Ag2CdGeSe4 (space group Pc) / r2SCAN+rVV10 / bulk modulus K: 51 GPa
orthorhombic CuCo3Y4 (space group Pmm2) / DFT (PBEsol) / bulk modulus K: 77 GPa
Zn3Ni3Sb4O16 (space group P21/c) / r2SCAN+U / bulk modulus K: 119 GPa
monoclinic SrBON (space group P2_1/c) / r2SCAN meta-GGA / bulk modulus K: 85 GPa
Cu3Au-type Pt3Sc / r2SCAN meta-GGA / bulk modulus K: 219 GPa
MgSnO3 (space group R3c) / r2SCAN+rVV10 / bulk modulus K: 179 GPa
tetragonal FeLiP (space group P4/nmm) / r2SCAN+rVV10 / bulk modulus K: 52 GPa
LiMgAs (space group F-43m) / r2SCAN+rVV10 / bulk modulus K: 52 GPa
VFeO4-II / r2SCAN+U / bulk modulus K: 101 GPa [measured: VFeO4 (P2/c): bulk modulus 174 GPa (high-pressure powder XRD)]
trigonal Sc2NaS3 (space group P-3m1) / r2SCAN meta-GGA / bulk modulus K: 68 GPa
mullite-type Al4Bi2O9 / r2SCAN+rVV10 / bulk modulus K: 127 GPa [measured: bulk modulus 122 GPa (synchrotron powder XRD in diamond anvil cell)]
rhombohedral GaCdSbS (space group R3m) / r2SCAN meta-GGA / bulk modulus K: 55 GPa
tetragonal IrNa4O4 (space group I4/m) / r2SCAN meta-GGA / bulk modulus K: 53 GPa
4H-ZnS (space group P6_3mc) / r2SCAN meta-GGA / bulk modulus K: 78 GPa [measured: ZnS (cubic, F-43m): bulk modulus 78 GPa (polycrystal, 293 K, isotropic average from single-crystal data)]
tetragonal Ni3Rb4F10 (space group I4/mmm) / r2SCAN+U / bulk modulus K: 63 GPa
Ga2ZnO4 spinel / DFT (PBEsol) / bulk modulus K: 187 GPa [measured: bulk modulus 233 GPa (spinel)]
tetragonal Ir5TiSc2B2 (space group P4/mbm) / r2SCAN+rVV10 / bulk modulus K: 259 GPa
tetragonal Sn2HgMgAs4 (space group I-4) / r2SCAN+rVV10 / bulk modulus K: 56 GPa
trigonal EuPb2I6 (space group P-31m) / r2SCAN+rVV10 / bulk modulus K: 14 GPa
rhombohedral NiMn2V3P6O24 (space group R3) / r2SCAN+U / bulk modulus K: 136 GPa
Ge3AsP2 (space group C2/m) / r2SCAN+D4 / bulk modulus K: 32 GPa
D024 Pt3Zr / r2SCAN meta-GGA / bulk modulus K: 241 GPa
tetragonal ScCuBa2O4 (space group P4/mmm) / r2SCAN meta-GGA / bulk modulus K: 97 GPa
skutterudite Ge3Ir2S3 / r2SCAN+rVV10 / bulk modulus K: 139 GPa